Computed values

Ba<sub>6</sub>Pd<sub>2</sub>O in C2/c / DFT-r2SCAN / mean atomic volume 45 Å³ per atom
Mg<sub>2</sub>RhCu<sub>3</sub> in R-3m / DFT-r2SCAN / mean atomic volume 14 Å³ per atom
FeCo4Pt3 in Immm / DFT-r2SCAN / mean atomic volume 13 Å³ per atom
Fr<sub>2</sub>VBr<sub>6</sub> in I4/mmm / r2SCAN+U+rVV10 / mean atomic volume 34 Å³ per atom
MgNi<sub>3</sub>In<sub>2</sub> in P6/mmm / DFT-r2SCAN / mean atomic volume 17 Å³ per atom
Gd<sub>2</sub>(CN<sub>2</sub>)NCl in Cmmm / DFT-r2SCAN / mean atomic volume 16 Å³ per atom
HgHfGeO5 in C2/c / DFT-r2SCAN / mean atomic volume 14 Å³ per atom
BeSn<sub>2</sub>Br<sub>6</sub> in C2/c / r2SCAN+rVV10 / mean atomic volume 31 Å³ per atom
K<sub>2</sub>(ClF<sub>4</sub>)(HF<sub>2</sub>) in P-1 / DFT-r2SCAN / mean atomic volume 15 Å³ per atom
RbGeSbBr<sub>6</sub> in P312 / r2SCAN+rVV10 / mean atomic volume 37 Å³ per atom
RhRuO<sub>4</sub> in I4<sub>1</sub>md / DFT-r2SCAN / mean atomic volume 10 Å³ per atom
Cs<sub>2</sub>RhBr<sub>2</sub>F<sub>4</sub> in I4/mmm / r2SCAN+rVV10 / mean atomic volume 23 Å³ per atom
Cu<sub>2</sub>Ag<sub>2</sub>Au<sub>5</sub> in C2/m / DFT-r2SCAN / mean atomic volume 16 Å³ per atom
CsTiP<sub>2</sub>O<sub>7</sub> in P2<sub>1</sub>/c / r2SCAN+U / mean atomic volume 15 Å³ per atom; vs measured: volume 14.48 Å³/atom (153 K, diffraction)
NiAl2Si2 in Immm / DFT-r2SCAN / mean atomic volume 15 Å³ per atom
RbTbS2 in R-3m / r2SCAN+rVV10 / mean atomic volume 27 Å³ per atom; vs measured: volume 27.48 Å³/atom (293 K, diffraction)